DFT results

r2SCAN predicts that LaPrMg4 (P4/nmm) has a volume of 27.7 Å³/atom.

r2SCAN predicts that RhPtGe2 (Pmn21) has a volume of 15.7 Å³/atom.

r2SCAN gives SZO (Pnma) a volume of 13.9 Å³/atom. As measured, SrZrO3 (Pnma) has a volume of 13.79 Å³/atom (diffraction).

r2SCAN predicts that PrNiP (P63/mmc) has a volume of 18.6 Å³/atom.

r2SCAN predicts that cubic stannous tungstate has a volume of 16.6 Å³/atom. When SnWO4 (Pnna) is measured, the volume is 13.65 Å³/atom (diffraction).

HSE06+D3 predicts that zinc fluorosilicate (R-3) has a volume of 11.1 Å³/atom.

PBE0 predicts that rocksalt quicklime (Fm-3m) has a volume of 13.8 Å³/atom. As measured, it has a volume of 13.95 Å³/atom (298 K, diffraction).

r2SCAN predicts that Ta2NbC3 (P63/mmc) has a volume of 11.3 Å³/atom.